DFT results

InGaAl2P4 (space group P3m1)
functional: DFT-PBEsol
minimum optical phonon frequency ω<sub>min</sub> at the Γ point (imaginary modes negative): 53.38 cm-1

AlGaO<sub>3</sub> (space group Cm), +3% uniaxial strain along [100]
functional: GLLB-SC
remark: doubtful
m<sub>h</sub>* (harmonic average over directions): 5.716 m0

In<sub>3</sub>La (space group Pm-3m)
functional: DFT-PBEsol
remark: without LO-TO splitting
highest-frequency Γ mode without LO–TO splitting: 145 cm-1

B<sub>3</sub>N<sub>4</sub>Sc (space group Imm2)
functional: optB88-vdW
mean atomic volume: 10.7 A^3/atom

zinc blende CdSe (space group F-43m)
functional: DFT (LDA)
bulk modulus K: 56 GPa
measured: CdSe (P63mc): bulk modulus 55 GPa

CoFe<sub>3</sub>NiPd (space group Amm2)
functional: DFT-PBEsol
magnetic moment per atom: 1.75 μB per atom

O<sub>5</sub>Pb<sub>2</sub>Rh<sub>2</sub> (space group P4/mmm)
functional: DFT-PBE
calculated bandgap energy: 0.00 eV

MgO<sub>2</sub>Zn (space group R-3m), +2.4% uniaxial strain along [0001], other dimensions held
functional: DFT-PBEsol
m<sub>h</sub>* (harmonic average over directions): 1.053 m0

BiSbSe3 (space group C2)
functional: DFT-PBEsol
mean atomic volume: 27.0 A^3/atom

C<sub>7</sub>Ge<sub>5</sub> (space group P3m1), -2% biaxial strain in the (0001) plane
functional: GFN1-xTB (tight binding)
mean atomic volume: 11.3 A^3/atom

Cu<sub>2</sub>NNi<sub>2</sub> (space group P4/mmm), -0.8% uniaxial strain along [110]
functional: DFT-PBEsol
largest local magnetic moment (spin contribution): 0.225 Bohr magnetons
strain energy per atom: 0.327 meV per atom
uniaxial stress (+ tensile, − compressive): -1.261 GPa

AlGaO<sub>6</sub>Sc<sub>2</sub> (space group R3), +1.2% biaxial strain in the (0001) plane
functional: DFT-PBEsol
mean atomic volume: 10.3 A^3/atom

MnPd (space group C2/m), at 12 GPa
functional: DFT-PBEsol
density of electronic states g(E) within roughly 0.4 eV on either side of the Fermi level: 0.824 states/eV per atom
largest local magnetic moment (spin contribution): 3.335 Bohr magnetons
measured: MnPd (P4/mmm) at ambient pressure: ordered moment 4.4 μB (for Mn, neutron diffraction)

S<sub>4</sub>SnTa, 2D form, +1.5% uniaxial strain in its plane, at right angles to a shortest lattice vector, other dimensions held
functional: DFT-PBEsol
electron work function: 5.57 eV

I2O5 (space group P21/c), +3% biaxial strain in the (010) plane
functional: DFT-r2SCAN
remark: doubtful
m<sub>h</sub>* (harmonic average over directions): 2.918 m0

Ag<sub>2</sub>Au<sub>3</sub> (space group P4/mmm)
functional: DFT-PBEsol
calculated bandgap energy: 0.00 eV

InN<sub>2</sub>Sc (space group R-3m), -2.25% uniaxial strain along [0001], other dimensions held
functional: DFT-PBEsol
calculated bandgap energy: 1.93 eV

orthorhombic La<sub>2</sub>O<sub>5</sub>Ti
functional: r2SCAN0
calculated minimum direct band gap: 6.371 eV

GeTe (space group P6<sub>3</sub>mc)
functional: GW (G0W0 from LDA)
calculated bandgap energy: 0.54 eV
measured: GeTe (amorphous): optical gap 0.7 eV (amorphous)

NiAs-type ZrTe (space group P63/mmc)
functional: optB86b-vdW
formation enthalpy: -0.89 eV/atom

CaF<sub>2</sub>Na<sub>2</sub>O (space group P4/mmm)
functional: revPBE+D3(BJ)
calculated minimum direct band gap: 2.453 eV

CoIrMo<sub>2</sub> (space group P3m1), +0.5% biaxial strain in the (0001) plane
functional: DFT-PBEsol
density of electronic states g(E) within roughly 0.2 eV on either side of the Fermi level: 0.983 states/eV per atom
mean carrier speed at the Fermi energy: 3.455 10⁵ m/s
spin polarization around the Fermi energy: -19.14 %
largest local magnetic moment (spin contribution): 0.720 Bohr magnetons
strain energy per atom: 1.126 meV per atom
mean in-plane normal stress in the tension-positive convention: 2.760 GPa

N<sub>5</sub>Ti<sub>3</sub>Zr<sub>2</sub> (space group R-3m), +1% uniaxial strain along [1-100]
functional: PET-OMat-S (machine-learned potential)
strain energy per atom: 1.050 meV per atom
uniaxial stress (+ tensile, − compressive): 3.172 GPa

hexagonal BiK<sub>3</sub> (space group P6<sub>3</sub>/mmc)
functional: PET-MAD-S 1.6 (machine-learned potential)
mean atomic volume: 43.5 A^3/atom
measured: volume 45.17 Å³/atom (diffraction)